Task: estimate the DFT (r2SCAN) result for TaSbAs in C2/m.
Answer: calculated band gap E_g 0.00 eV

Task: estimate the DFT (r2SCAN) result for Mg2ZrAu in P-3.
Answer: calculated band gap E_g 0.00 eV

Q: What does DFT (r2SCAN) give for CsSrI3 in Pnma?
A: The calculated band gap E_g is 4.24 eV.

Task: estimate the hybrid DFT (HSE06) result for Ag(BF4)F in P4/n.
Answer: calculated band gap E_g 2.88 eV

Task: estimate the r2SCAN+U result for Gd2VO5 in Pna21.
Answer: calculated band gap E_g 1.21 eV

Task: estimate the DFT (r2SCAN) result for MgRu in P4/nmm.
Answer: calculated band gap E_g 0.00 eV

Task: estimate the DFT (r2SCAN) result for CsCl-type CaPd.
Answer: calculated band gap E_g 0.00 eV

Task: estimate the DFT (r2SCAN) result for VFe in Fd-3m.
Answer: calculated band gap E_g 0.00 eV

Task: estimate the hybrid DFT (HSE06) result for NaTh2AgSb2O2 in P-4m2.
Answer: calculated band gap E_g 0.68 eV

Q: What does r2SCAN+rVV10 give for TaVSbTe6 in P-1?
A: The calculated band gap E_g is 0.00 eV.

Q: What does DFT (r2SCAN) give for YTa2Co9 in R-3m (without spin polarization)?
A: The calculated band gap E_g is 0.00 eV.

Task: estimate the hybrid DFT (HSE06) result for Zn4CoMnGe3Te9 in Cm.
Answer: calculated band gap E_g 1.70 eV

Q: What does r2SCAN+rVV10 give for BaTaNS2 in P4mm?
A: The calculated band gap E_g is 0.10 eV.

Task: estimate the hybrid DFT (HSE06) result for BaMnFe3O7 in C2.
Answer: calculated band gap E_g 2.85 eV

Q: What does r2SCAN+rVV10 give for Pt2SeO5 in P3m1?
A: The calculated band gap E_g is 0.00 eV.

Task: estimate the DFT (r2SCAN) result for TaMo2C2 in C2/m (without spin polarization).
Answer: calculated band gap E_g 0.00 eV

Task: estimate the r2SCAN+rVV10 result for Ag4PtSe3 in P-1.
Answer: calculated band gap E_g 0.45 eV

Task: estimate the r2SCAN+rVV10 result for BiCuP2Se6 in R-3.
Answer: calculated band gap E_g 1.24 eV
As measured, BiCuP2Se6 (P-31c) has a band gap of 1.2 eV (powder, 295 K, diffuse reflectance).

Q: What does r2SCAN+U give for ZrV2O5 in Cc?
A: The calculated band gap E_g is 0.63 eV.

Q: What does DFT (r2SCAN) give for MnGeSi2N5 in Cm?
A: The calculated band gap E_g is 0.76 eV.

Task: estimate the r2SCAN+U result for NiFe2O4 in I212121.
Answer: calculated band gap E_g 2.11 eV

Task: estimate the r2SCAN+U result for Ni2HfO4 in P41.
Answer: calculated band gap E_g 2.74 eV

Task: estimate the DFT (r2SCAN) result for FeIr2Zn in Fm-3m.
Answer: calculated band gap E_g 0.00 eV

Q: What does hybrid DFT (HSE06) give for KBiScRuO6 in R3?
A: The calculated band gap E_g is 1.98 eV.